Simulation summary

[PBE] monoclinic TaVO5 in #6: crystallographic density Dx = 5.730 g cm⁻³, average nearest-neighbor distance = 1.830 Å, lattice parameter along the a axis = 3.838 Å, b = 3.678 Å, lattice constant c = 6.517 Å, β (conventional cell) = 100.8 deg
[PBEsol] rhombohedral ordered Cd0.5Hg0.5Te in #160, +1.5% uniaxial strain parallel to [0001]: lattice parameter along the a axis = 4.573 Å, lattice constant c = 22.79 Å, crystallographic density Dx = 6.856 g cm⁻³, average nearest-neighbor distance = 2.814 Å, shortest Cd–neighbor distance in the first coordination shell = 2.809 Å, maximum distance from Cd to its first-shell neighbors = 2.820 Å
[PBE+D3(BJ)] 24R-SiC in #160, +1.2% shear deformation between [0001] and [1-100]: harmonic average of the effective mass of holes over crystal directions = 0.644 m_0; vs experiment: unstrained SiC (phase not stated): hole mass = 1 m_e
[rev-vdW-DF2] hexagonal VPbS2 in #194: density of states N(E) averaged over approximately EF ± 0.2 eV = 0.398 states/eV per atom
[PET-MAD-S 1.6 (machine-learned potential)] hexagonal Ti3Co3Ge2Si in #174, under biaxial strain of +2% in the (0001) plane: strain energy = 7.200 meV atom⁻¹, average in-plane normal stress (+ tensile, − compressive) = 4.213 GPa
[Stillinger-Weber (force field)] trigonal Cd4Zn4S3Te5 in #156: lowest zone-center optical phonon frequency (negative if imaginary) = 23.80 cm-1
[LDA] rhombohedral ScAlO3 in #161, under biaxial strain of -1.6% in the (0001) plane: relative change in the (0001) interplanar spacing = 1.380 %
[PBEsol] rhombohedral BiSbSTe2 in #160: lattice parameter along the a axis = 4.226 Å, lattice constant c = 27.58 Å, crystallographic density Dx = 7.218 g cm⁻³, average nearest-neighbor distance = 2.940 Å
[r2SCAN] hexagonal In2GaAlS6 in #187, at a pressure of 1 GPa: average electron effective mass = 0.16 m_0
[LDA] orthorhombic TaWN2 in #44, under biaxial strain of +0.5% in the (001) plane: density of states N(E) averaged over approximately EF ± 0.2 eV = 0.355 states/eV per atom, average Fermi velocity = 5.367 10⁵ m/s
[PBE] tetragonal TiMoN in #109, -2.4% uniaxial strain parallel to [100]: theoretical VBM–CBM gap = 0.00 eV
[PBE] tetragonal SrCl2 in #136: crystallographic density Dx = 2.557 g cm⁻³, average nearest-neighbor distance = 2.920 Å, lattice parameter along the a axis = 6.763 Å, lattice constant c = 4.502 Å, average distance from the Sr site to its 6 nearest neighbors = 2.921 Å; vs experiment: SrCl2 (cubic, Fm-3m): density = 3.052 g/cm³ (298 K)
[PBE+U] rhombohedral K2NiS2O6 in #166: volume per atom = 14.0 A^3/atom
[PET-MAD-S 1.6 (machine-learned potential)] Bi2Sb2SeTe5, sheet, +0.75% uniaxial strain along a shortest lattice vector: strain energy = 0.261 meV atom⁻¹, 2D uniaxial stress σ (positive in tension) = 0.353 N/m
[PBEsol] B2 NiSi in Pm-3m (remark: without LO-TO splitting): maximum zone-center phonon frequency (no LO-TO splitting) = 233 cm-1; vs experiment: NiSi (Pnma): highest zone-centre phonon = 398 cm⁻¹ (film, Raman scattering at room temperature)
[TPSS] orthorhombic ordered Ti0.5Hf0.5O2 in #51 (remark: doubtful: it includes the strain energy of another functional's geometry): ΔEf = -3.13 eV/atom; vs experiment: HfTiO4 (orthorhombic alpha-PbO2 type, disordered, Pbcn): formation enthalpy = -2034 kJ/mol, or -3.513 eV/atom (powder, 298 K, oxide-melt solution calorimetry with tabulated oxide enthalpies)
[PBE] rhombohedral ordered MgTe0.25Se0.75 in #160, under biaxial strain of -3% in the (0001) plane: lattice parameter along the a axis = 4.197 Å, lattice constant c = 43.46 Å, crystallographic density Dx = 3.471 g cm⁻³, average nearest-neighbor distance = 2.601 Å, shortest Se–neighbor distance in the first coordination shell = 2.584 Å, maximum distance from Se to its first-shell neighbors = 2.590 Å
[HSE06] trigonal Sc2Ge2S5 in #164: theoretical VBM–CBM gap = 1.37 eV
[LDA] Ag2NiSn in Pm: density of states N(E) averaged over approximately EF ± 0.2 eV = 0.437 states/eV per atom
[PBEsol] tetragonal RuIr in #123, under biaxial strain of +1.5% in the (001) plane: volume per atom = 13.9 A^3/atom
[LDA] ZrMoC2 in P4/mmm, +1.5% biaxial strain in the (001) plane: density of states N(E) averaged over approximately EF ± 0.2 eV = 0.448 states/eV per atom, average Fermi velocity = 6.053 10⁵ m/s
[PET-MAD-S 1.6 (machine-learned potential)] rhombohedral ZnSnN2 in #160: volume per atom = 13.6 A^3/atom
[LDA] tetragonal ordered Sc0.5Ga0.5N in #123, constrained to the ScInN2 lattice: stiffness matrix element C44 = 132.4 GPa
[LDA] tetragonal HfSnO4 in #115, at a pressure of 3 GPa: theoretical lowest direct bandgap = 2.244 eV